DFT results

DFT (LDA) gives neutral antisite Mo on the Ta sublattice in TaMoN2 [No. 187] (supercell of 36 atoms) a density of electronic states g(E) within roughly 0.4 eV on either side of the Fermi level of 0.433 states/eV per atom.

DFT (PBEsol) predicts that HfTiGe2Si2 [F222] has a density of electronic states g(E) within roughly 0.4 eV on either side of the Fermi level of 0.337 states/eV per atom.

DFT (PBE) gives a (001) film of GeO2 (roughly 9 Å in thickness, outermost O sites occupied by Se) a valence band maximum below the vacuum level of 6.32 eV.

DFT (PBE) predicts that the (100) surface of La4N2S3 [Pnnm] (13.6 Å film) has a specific surface energy of 1.00 J m⁻².

HSE06@PBE predicts that Cs4SnS4 [No. 215] has a theoretical largest energy gap near the Fermi level of 3.202 eV and a theoretical HOMO-LUMO energy gap ΔE_HL of 3.202 eV.

DFT (LDA) predicts that a sheet of HfSSe [No. 156] (thickness of 4 layers) (remark: doubtful) has an electron affinity of 5.37 eV.

SevenNet-l3i5 (machine-learned potential) predicts that Al2Cl5F [I4/mmm] has a cell volume per atom of 23.2 Å³ per atom.

PBE+D3 predicts that a neutral Bi vacancy (site 2 of 2) in BiSbTe3 [Pmc21] (40-atom cell) has a theoretical HOMO-LUMO energy gap ΔE_HL of 0.000 eV.

MS2 predicts that Ru3TiAl2 [No. 164] (remark: doubtful: it includes the strain energy of another functional's geometry) has a ΔH_mix relative to RuAl (Pm-3m) and RuTi (Pm-3m) of -53.83 meV/atom.

DFT (LDA) gives a sheet of Janus SnSSe [P3m1] (2 layers) a cleavage energy E_cl of 0.19 J m⁻².

vdW-DF-cx gives CdCl2 [No. 166] (remark: doubtful) a m_h* (harmonic average over directions) of 1.536 m_0.

CHGNet 0.3.0 (machine-learned potential) predicts that ordered NiHf0.5Ti0.5O3 [No. 146] has a cell volume per atom of 10.9 Å³ per atom.

HSEsol predicts that a neutral P monovacancy (site 1 of 2) in Al7P2As5 [No. 160] (supercell of 56 atoms) has a theoretical HOMO-LUMO energy gap ΔE_HL of 0.000 eV.

SevenNet-0 (machine-learned potential) predicts that Na3AgTa2Sb2O12 [No. 146] has a cell volume per atom of 12.1 Å³ per atom.

PBE+D3(BJ) gives a sheet of ordered W0.5Mo0.5S2 [No. 51] (1-layer-thick film) a cleavage energy E_cl of 0.54 J m⁻².

rigid-ion Morse (force field) predicts that ScAlO3 [No. 12] has a cell volume per atom of 10.4 Å³ per atom. In the lab, ScAlO3 (Pnma) shows a volume of 9.30 Å³/atom (293 K, diffraction).